First-principles data

| formula | symmetry | case | method | volume [Å³ per atom] | expt. |
|---|---|---|---|---|---|
| YCuSeS | P3m1 | - | r²SCAN | 21.8 | - |
| Sr₂MnTiO₆ | P4/mmm | - | PBEsol | 11.2 | - |
| LiMgCdAlS₄ | Pc | - | r2SCAN+rVV10 | 21.5 | - |
| ZnZr₂Ti₂N₃ | P6₃/mmc | without spin polarization | r²SCAN | 12.7 | - |
| PdZn₁₅Ge₈Si₈As₃₂ | P-4 | - | r2SCANh | 21.9 | - |
| Sr₃Ru₃O₁₃ | P-1 | - | r²SCAN | 14.0 | - |
| beryllium oxide (BeO) | R3m | - | HSE06+D3 | 6.7 | BeO (P63mc): volume = 6.90 Å³/atom (diffraction) |
| CuMn₁₅Se₁₅Br | Cm | - | HSE06 | 25.8 | - |
| titanium dioxide (TiO₂) | C2/m | - | r2SCANh | 12.0 | TiO2 (P42/mnm): volume = 10.40 Å³/atom (diffraction) |
| Ti7SnO16 | P21/m | - | r²SCAN | 11.7 | - |
| Ga₄Ti₇O₁₆ | R-3m | - | r²SCAN | 10.9 | - |
| SrNiSi2O6 | C2/c | - | r2SCAN+U | 11.5 | - |
| SrLaCdNbO6 | P21 | - | HSE06 | 13.9 | - |
| Sr6Ag3Te8 | R-3m | - | r²SCAN | 40.2 | - |
| Ni3InN | Cmcm | - | r²SCAN | 12.1 | - |
| Ta7C8 | Fm-3m | no spin | r²SCAN | 11.7 | - |
| Al₄O₃(AsO₄)₂ | P-1 | - | r²SCAN | 9.9 | - |
| AgCu2AsS4 | I-4 | - | HSE06+D3 | 18.9 | - |
| Cs5LaBi4Te10 | C2/m | - | r2SCAN+rVV10 | 40.8 | - |
| NaInGeSe₄ | P1 | - | r2SCAN+rVV10 | 28.9 | - |
| Bi₂ZnO₄ | Ccce | - | r2SCAN+D4 | 15.8 | - |
| K₂CdTe₂ | Ibam | - | r2SCAN+rVV10 | 37.4 | - |
| Sc₃InO₆ | Pcca | - | HSE06 | 12.2 | - |
| rock-salt strontium telluride | Fm-3m | - | r2SCAN+rVV10 | 37.1 | - |
| Ba2PI | R-3m | - | HSE06 | 40.7 | - |
| TaVC₂ | R-3m | - | PBEsol | 9.9 | - |
| CoRu | Pmma | - | r²SCAN | 12.1 | - |
| FeHf₂₉N₄₀ | C2/m | - | r²SCAN | 13.0 | - |
| Sc₄Hf₃O₁₂ | P-1 | - | r²SCAN | 11.6 | - |
| Hf₅In₂B₈ | P-6m2 | - | r²SCAN | 12.5 | - |
| ScHf₁₃As₁₄ | P6₃ | - | r²SCAN | 19.8 | - |
| CaNiFeO(PO4)2 | Pnma | - | r2SCAN+U | 11.8 | - |